Calculated properties

r²SCAN+D3(BJ) predicts that Ti$_{3}$S$_{2}$Se$_{4}$ in P-3m1 has a volume per atom of 20.9 Å^3/atom.
r²SCAN+SOC predicts that Cu$_{3}$AsS$_{4}$ in P-43m (+2% biaxial strain in the (111) plane) has a volume per atom of 18.6 Å^3/atom. Experimentally, unstrained Cu3AsS4 (Pmn21) has a volume of 18.27 Å³/atom (diffraction).
r²SCAN+SOC gives Ru$_{5}$Ge in P2/m (+1% uniaxial strain along [010]) a volume per atom of 13.8 Å^3/atom.
r²SCAN+D3(BJ) predicts that Ga$_{2}$Br$_{4}$ICl in Cm has a volume per atom of 28.5 Å^3/atom.
CHGNet 0.3.0 (machine-learned potential) gives AlBNP in Pmm2 (-2% biaxial strain in the (010) plane) (remark: doubtful: it relaxed to a cell whose proportions differ from the given one's by over 8%) a volume per atom of 11.5 Å^3/atom.
DFT-PBEsol predicts that Ti$_{3}$VC$_{2}$N$_{2}$ in R-3m has a volume per atom of 9.4 Å^3/atom.
PBEsol0+SOC predicts that GaAs in P4$_{2}$/mnm has a volume per atom of 23.5 Å^3/atom. In experiments on GaAs (F-43m), the volume is 22.59 Å³/atom (diffraction).
DFT-PBEsol gives W$_{3}$VN$_{4}$ in P3m1 a volume per atom of 11.3 Å^3/atom.